Simulation summary

Within r²SCAN, BaNb6ZnO9 (space group I212121) (far pair) (remark: doubtful) is found to have an interaction energy of the pair (negative for attraction) of 0.165 eV. Within HSE12s, Y2Ir4Ge3Si (space group P-4m2) is found to have a density of states within about 0.4 eV of the Fermi level of 0.391 states/eV per atom. Within HLE17, neutral C(i) in Bi3Yb4 (space group I-43d, cubic) (28-atom supercell) is found to have a density of states within about 0.4 eV of the Fermi level of 0.589 states/eV per atom. Neutral v(Se) (next to 1 Sn and 2 Ti) in a sheet of Se8SnTi2Zr (24-atom cell, chemical potentials of the pure elements) was studied in r²SCAN, where its formation energy equals 0.9 eV. copper zinc germanium selenide (space group Fmm2, orthorhombic) was studied in PET-OMAD-S+D3(BJ) (machine-learned potential), where its volume equals 21 Å³/atom. When Cu2ZnGeSe4 (I-42m) is measured, the volume is 21.73 Å³/atom (diffraction). Within HSE06, neutral v(Ta) in HfO6ScTa (space group P42nm, tetragonal) (36-atom supercell) is found to have a calculated widest gap near the Fermi level of 2.357 eV, a calculated gap between filled and empty levels of 1.690 eV, a net spin moment of the cell of 5 μB and a largest spin moment on one atom of 1.175 μB. Within PET-OMAD-S (machine-learned potential), ZrNb3Ru (space group R3m) is found to have a formation energy of -0.1 eV/atom. Pb(Mg) in AgLaMgY (space group P4mm, tetragonal) (substituted fraction x = 1/8) was studied in PET-MAD-S 1.6 (machine-learned potential), where its substitution energy equals -1.4 eV. Within rVV10, Cr(Ge) in germanium disulfide (space group P42/nmc, tetragonal) (substituted fraction x = 1/8) (remark: doubtful) is found to have a substitution energy of -0.1 eV. Within PBEsol, a (010) slab of BeSeTe3Zn3 (space group Cm, monoclinic) (8.3 Å thick layer) is found to have an electron affinity of 3.3 eV. AsPtSr (space group P-6m2, hexagonal) was studied in r²SCAN, where its calculated band gap equals 0.0 eV. Experiment gives AsPtSr (P63/mmc) a band gap of 0 eV (a metal, no gap). Within r²SCAN, a (010) slab of AuGaZr (space group Pnma, orthorhombic) (8.0 Å thick layer) is found to have a surface energy of 1.9 J/m2.